Simulation summary

[BLYP] tetragonal SrAuSi3 [I4mm] (remark: doubtful: it includes the strain energy of another functional's geometry): energy of formation = -0.20 eV/atom
[DFT-PBEsol] monoclinic zirconium dioxide [P2_1/c], (001) slab, film thickness 5.2 Å: electron affinity = 3.16 eV; vs lab value: ZrO2 (phase not stated): electron affinity 2.07 eV
[PBE+D3(BJ)] SbSeI [Pnma]: energy of formation = -0.48 eV/atom; vs lab value: formation enthalpy -77.31 kJ/mol (powder, 298 K, electromotive force)
[DFT (r2SCAN)] cubic VZn3 [Pm-3m]: lattice constant a = 3.781 Å; vs lab value: a = 3.848 Å (diffraction)
[EAM (force field)] monoclinic Ni3Al4 [C2/m] (remark: without LO-TO splitting): top optical phonon = 374 cm-1
[RPBE] Hf3SnSe2S6, 2D sheet: ionization energy = 6.21 eV
[LAK] tetragonal KSn2Cl5 [I4/mcm], In-on-Sn substitution, with 12.5% indium: net spin moment of the cell = 1 μB, largest spin moment on one atom = 0.415 μB
[HSEsol] AsP [C2], sheet, 2 layers: calculated smallest direct gap = 0.792 eV; vs lab value: bulk P0.5As0.5 (alloy, Cmce): band gap 0.26 eV (absorption edge from polarised infrared reflection)
[DFT-PBEsol] Mg4CdZnO6 [P2/m], neutral O vacancy (site 2 of 4), 24-atom cell, from the pure elements: defect formation energy = 4.29 eV
[DFT-PBEsol] alpha-As2Te3 [C2/m], (100) surface, 13.9 Å film (remark: doubtful: it includes the strain energy of another functional's geometry): surface energy = 0.11 J/m2
[PET-MAD-S 1.6+D3(BJ) (machine-learned potential)] monoclinic CdTiCl6 [C2], 2D sheet, layer count 1: energy of formation = -1.64 eV/atom
[DFT-PBEsol] monoclinic Be4HfTi3Si4 [P2/m], neutral C interstitial, supercell of 24 atoms: largest shift of a host atom = 0.388 Å
[DFT-PBE] tetragonal ordered Ga0.8Al0.2N [I-4], (100) slab, film thickness 14.1 Å: ionization energy = 5.59 eV
[WC] ZrCuSiAs [P4/nmm]: density of states within about 0.4 eV of the Fermi level = 0.203 states/eV per atom
[DFT-PBE] trigonal Ba2SrO3 [P-3m1], La-on-Ba substitution, with 25% lanthanum: lattice constant a = 3.796 Å, lattice constant c = 9.454 Å, mean distance from the doped site to its 6 nearest neighbours = 2.533 Å, change in volume per atom = -4.465 %
[DFT-PBE] trigonal In3PAsSb [P3m1], (11-20) slab, film thickness 8.7 Å (remark: doubtful: it includes the strain energy of another functional's geometry): surface energy = 0.36 J/m2
[HSE06@PBE] monoclinic ordered AlP0.75As0.25 [Cm]: calculated widest gap near the Fermi level = 2.187 eV, calculated gap between filled and empty levels = 2.187 eV
[SevenNet-0 (machine-learned potential)] AuCuSn2 [P3m1]: elastic constant C44 = 19.38 GPa, Poisson's ratio (Hill average) = 0.411
[DFT (r2SCAN)] trigonal Al3AsSb2 [P3m1], Te-on-Sb substitution (site 1 of 4), 1-in-12 replacement: lattice constant a = 4.260 Å, lattice constant c = 20.93 Å, mean distance from the doped site to its 4 nearest neighbours = 2.737 Å, change in volume per atom = 0.605 %
[SevenNet-0 (machine-learned potential)] Ti2Pt2GeSi [P-4m2], neutral Ti vacancy (site 1 of 2), under -0.75% of biaxial strain in the (001) plane, 48-atom cell, from the pure elements: defect formation energy = 1.90 eV
[rev-vdW-DF2] trigonal iron(II) iodide [P-3m1], neutral vacancy on the I sublattice, supercell of 24 atoms: mean outward shift of the defect site's first shell of neighbours = 0.683 Å, largest shift of a host atom = 0.787 Å
[DFT-PBEsol] tetragonal PbVO3 [P4mm], H-on-O substitution (1-fold site), 1-in-18 replacement: lattice constant a = 3.827 Å, lattice constant c = 4.297 Å, mean distance from the doped site to its nearest neighbour = 1.792 Å, change in volume per atom = -5.194 %
[DFT (r2SCAN)] hexagonal MoNiP [P-62m], S-on-P substitution (3-fold site), 1-in-9 replacement: density of states within about 0.4 eV of the Fermi level = 0.653 states/eV per atom
[DFT-PBE] TaTiO4 [Cmmm], (010) surface, 13.6 Å film: density of states within about 0.2 eV of the Fermi level = 0.415 states/eV per atom, spin polarisation near the Fermi level = 69.86 %, largest spin moment on one atom = 0.561 μB